Simulation summary

PBEsol gives Ba2TiSnO6 [P4/mmm] (at 8 GPa) a calculated direct band gap of 3.068 eV.
Measurements on B (amorphous) find a smallest direct gap of 1.38 eV (film, from spectral dependence of imaginary permittivity, optical constants). LDA gives alpha-elemental boron [R-3m] (-1.5% uniaxial strain parallel to [1-100]) a calculated direct band gap of 1.615 eV.
LDA predicts that a two-dimensional structure of gold monobromide has a calculated direct band gap of 1.782 eV.
HSE06 gives vacancy-ordered double perovskite potassium bromoplatinate [Fm-3m] a calculated direct band gap of 2.192 eV.
GW (G₀W₀@PBE) predicts that trigonal ordered GaTe0.25Se0.25S0.5 [P3m1] (+1.6% isotropic strain within the (0001) plane) has a calculated direct band gap of 1.202 eV.
HSE06@PBE gives monoclinic LaAs3O8 [Cm] a calculated direct band gap of 4.093 eV.
PW91 gives rhombohedral ScBiO3 [R3c] a calculated direct band gap of 3.203 eV.
HSE06@PBE predicts that monoclinic Cd6MgSeTe6 [Cm] has a calculated direct band gap of 1.472 eV.
In the lab, GaAlO3 (alloy, R-3c) shows a band gap of 6.45 eV (film, XPS energy-loss onset). PW91 predicts that monoclinic GaAlO3 [Cm] (+1.6% isotropic strain within the (001) plane) has a calculated direct band gap of 2.888 eV.
In experiments on BN (hexagonal (h-BN), P63/mmc), the smallest direct gap is 6.45 eV (film, doped, 300 K, photocurrent excitation spectroscopy). GW (G₀W₀@PBE) gives w-boron nitride [P63mc] (+1% uniaxial strain parallel to [1-100]) a calculated direct band gap of 10.28 eV.
WC predicts that In2AlP2Sb [Imm2] (-1% biaxial strain in the (001) plane) has a calculated direct band gap of 0.305 eV.
HSE06@PBE predicts that monoclinic ordered MoS1.25Te0.75 [Pm] (+2% uniaxial strain parallel to [010]) has a calculated direct band gap of 1.513 eV.
LDA gives a two-dimensional structure of ordered PbS0.5Se0.5 a calculated direct band gap of 1.346 eV.
HSE06@PBE gives trigonal ordered Hf0.5Zr0.5S2 [P-3m1] (-0.8% uniaxial strain parallel to [1-100]) a calculated direct band gap of 2.571 eV.
LDA predicts that monoclinic ordered Sn0.5Ge0.5O [P21/m] has a calculated direct band gap of 1.796 eV.
revPBE predicts that Al5As4Sb [I-4m2] has a calculated direct band gap of 1.251 eV.